Benchmark for B2 TiOs

### Volume
| source | value | notes |
|---|---|---|
| lab | 14.47 Å³/atom | diffraction |
| lab | 14.61 Å³/atom | diffraction |
| r2SCAN-L | 14.75 Å³/atom | calculated |
| DFT-r2SCAN | 14.62 Å³/atom | calculated |
| PBE0 | 14.51 Å³/atom | calculated |
| MS2 | 14.45 Å³/atom | calculated |
| TPSS | 14.59 Å³/atom | calculated |
| revPBE | 14.99 Å³/atom | calculated |
| DFT-PBE | 14.81 Å³/atom | calculated |
| r2SCAN+rVV10 | 14.5 Å³/atom | calculated |
| LAK | 15.03 Å³/atom | calculated |
| MACE-MPA-0 (machine-learned potential) | 14.77 Å³/atom | calculated |
| DFT (LDA) | 14.04 Å³/atom | calculated |
| DFT-HSE06 | 14.47 Å³/atom | calculated |
| CHGNet 0.3.0 (machine-learned potential) | 14.86 Å³/atom | calculated |
| DFT-PBEsol | 14.34 Å³/atom | calculated |